Calculated properties

We ran PBEsol on a (100) slab of intermetallic TaGa₃ (I4/mmm, no. 139) (5.7 Å slab) and found that its work function is 4.53 eV.
When a (010) slab of intermetallic Fe₃CoPdNi (Cm, no. 8) (5.4 Å slab) is calculated with PBEsol, the work function is 4.76 eV.
We ran optB88-vdW on a two-dimensional structure of 1T-tantalum diselenide (1 ML) and found that its work function is 4.89 eV. In the lab, TaSe2 (P63/mmc) shows a work function of 5.5 eV (film, 4 layers, in-situ ultraviolet photoemission).
When the (010) surface of orthorhombic PtSi (Pnma) (5.4 Å film) is calculated with PBEsol, the work function is 4.86 eV. When PtSi (Pnma) is measured, the work function is 4.97 eV.